Computed values

| Crystal | Space group | Case | Method | Remark | Result | lab value |
|---|---|---|---|---|---|---|
| monoclinic ZnAg2SiO4 | Pc, #7 | ε_biax = +0.8% in the (001) plane | PBEsol | - | strain energy per atom 0.449 meV/atom; average in-plane stress (tensile positive) 0.861 GPa | - |
| AgAlSe2 | P-4m2 | - | PBEsol | - | optical transition energy (median) 4.829 eV | - |
| CoPd5 | R32 | -1% biaxial strain in the (0001) plane | MEAM (force field) | - | atomic volume 13.8 Å3/atom | - |
| orthorhombic PbGeAs2 | Fdd2, #43 | - | WC | doubtful: it includes the strain energy of another functional's geometry | formation enthalpy 0.05 eV/atom | - |
| NiCo2CuSn4 | C2/m | - | SevenNet-l3i5 (machine-learned potential) | - | bulk modulus K 116 GPa | - |
| monoclinic Zn2Cd2Se3Te | C2, #5 | - | PET-MAD-S 1.6 (machine-learned potential) | - | atomic volume 27.0 Å3/atom | - |
| orthorhombic ErSeI | Pmmn, #59 | ε_biax = +1% in the (001) plane | rVV10 | not the ground state | maximum distance from I to its first-shell neighbors 3.058 Å; out-of-plane strain normal to (001) -1.316 % | - |
| monoclinic C16H6S6 | C2/c, #15 | - | EV93 | doubtful | effective mass of electrons 3.72 m0 | - |
| trigonal SnPb5Se6 | P-3m1, #164 | ε_biax = +2% in the (11-20) plane | PBEsol | - | atomic volume 28.8 Å3/atom | - |
| orthorhombic Zn3STe2 | Imm2, #44 | - | PBEsol | - | atomic volume 24.8 Å3/atom | - |
| RePd2Co | I4/mmm | on the lattice of MnPd2Co | r2SCAN | - | net spin moment 0.75 μ_B/atom | - |
| rhombohedral Sr4Se3 | R-3m, #166 | - | optPBE-vdW | - | formation enthalpy -1.82 eV/atom | - |
| D019 GaFe3 | - | ε_biax = +3% in the (0001) plane | WC | - | mean density of states in a window of roughly ±0.2 eV centred on EF 0.720 states/eV per atom; spin polarization around the Fermi energy 1.03 %; maximum atom-resolved spin moment 2.158 μB | unstrained GaFe3 (Fm-3m): ordered moment = 1.5 μB (for Fe, 298 K, site A) |
| monoclinic Zn6PdTi | C2/m, #12 | - | PET-OMAD-S (machine-learned potential) | without LO-TO splitting | highest Γ-point phonon frequency 259 1/cm | - |
| tetragonal Sn2Co | I4/mcm, #140 | uniaxially strained by +2% along [100] | r2SCAN | - | atomic volume 18.3 Å3/atom | unstrained Sn2Co (I4/mcm): volume = 18.42 Å³/atom (diffraction) |
| W2Si3Ge | Amm2 | - | PET-OMAD-S (machine-learned potential) | - | formation enthalpy -0.10 eV/atom | - |
| Ca3Cu2O5 | Immm | +1% biaxial strain in the (010) plane | MS1 | - | mean density of states in a window of roughly ±0.2 eV centred on EF 0.234 states/eV per atom | - |
| tetragonal ScGaB2N4 | I-4m2, #119 | - | RPA@r2SCAN | - | formation enthalpy -0.31 eV/atom | - |
| ScInSi2O7 | Imma | - | PBEsol | - | atomic volume 9.4 Å3/atom | - |
| orthorhombic PtCo2SiO4 | Fmm2, #42 | - | r2SCAN | - | net spin moment 0.75 μ_B/atom | - |
| CoCr2Se4 | C2/m | - | vdW-DF-C09 | - | net spin moment 0.99 μ_B/atom | - |
| hexagonal ZnSe | P63/mmc, #194 | - | r2SCAN-L | - | formation enthalpy -0.47 eV/atom | ZnSe (F-43m): formation enthalpy = -160 kJ/mol, or -0.85 eV/atom (298 K, thermochemical tables) |
| NbPSe | P4/nmm | - | r2SCAN | - | mean density of states in a window of roughly ±0.2 eV centred on EF 0.489 states/eV per atom; VRH shear modulus G 22.29 GPa; aggregate Young's modulus Y (VRH) 57.19 GPa; elastic modulus C11 151.3 GPa; elastic modulus C12 63.95 GPa; elastic modulus C13 13.33 GPa | - |
| HgZn4Se4Te | R3m | - | MACE-MPA-0+D3(BJ) (machine-learned potential) | - | elastic modulus C44 10.74 GPa; Voigt-Reuss-Hill Poisson ratio ν_VRH 0.366; polycrystalline longitudinal sound velocity 3.540 km s⁻¹; transverse acoustic velocity vT in polycrystalline form 1.625 km s⁻¹; elastic-constant Debye temperature TD 186.6 K | - |